DFT results

When AuKTe (P63/mmc) is measured, the volume is 30.36 Å³/atom (diffraction). We ran HSE12s on hexagonal AuKTe (P63/mmc, #194) and found that its average volume per atom is 31.6 Å³/atom. We ran DFT-PBEsol on triclinic Nb3HfTa4C4 (P1, #1) and found that its average volume per atom is 13.9 Å³/atom. We ran SevenNet-l3i5 (machine-learned potential) on monoclinic InK5O4 (P2/m, #10) (remark: doubtful: it relaxed to a cell whose proportions differ from the given one's by over 8%) and found that its average volume per atom is 24.9 Å³/atom. When monoclinic AlNH2 (Cm, #8) is calculated with r²SCAN+D4, the average volume per atom is 9.7 Å³/atom. When orthorhombic Cd4SeTe3 (Amm2, #38) is calculated with DFT-PBEsol, the average volume per atom is 32.6 Å³/atom. When tetragonal NbCo2Si2 (I4/mmm, #139) is calculated with DFT-HSE06, the average volume per atom is 12.4 Å³/atom. We ran mBEEF on rhombohedral Rh3Ca2As (R-3m, #166) ((0001) in-plane biaxial strain of +0.5%) and found that its average volume per atom is 17.6 Å³/atom. We ran DFT-PBEsol on hexagonal LaCsS2 (P63/mmc, #194) and found that its average volume per atom is 31.4 Å³/atom. We ran DFT (LDA) on orthorhombic PdMg2O4 (Cmmm, #65) and found that its average volume per atom is 10.6 Å³/atom. When monoclinic TiZrNb2S4Se4 (C2/m, #12) is calculated with optB88-vdW, the average volume per atom is 22.0 Å³/atom. When rhombohedral Al3In2P4Sb (R3m, #160) is calculated with PET-OMat-S (machine-learned potential), the average volume per atom is 24.8 Å³/atom. We ran DFT-r2SCAN on InGa6P5As2 (R3m) and found that its average volume per atom is 21.7 Å³/atom. When ZrNbRuC (P-6m2) is calculated with DFT-HSE06, the average volume per atom is 14.4 Å³/atom. We ran DFT-HSE06 on orthorhombic Sn4In4AgCu (Amm2, #38) and found that its average volume per atom is 24.2 Å³/atom. We ran DFT-HSE06 on orthorhombic AlAg2Sr2 (Immm, #71) and found that its average volume per atom is 27.9 Å³/atom. When orthorhombic CSe (Pnma, #62) (under 1 GPa) is calculated with vdW-DF2, the average volume per atom is 27.3 Å³/atom.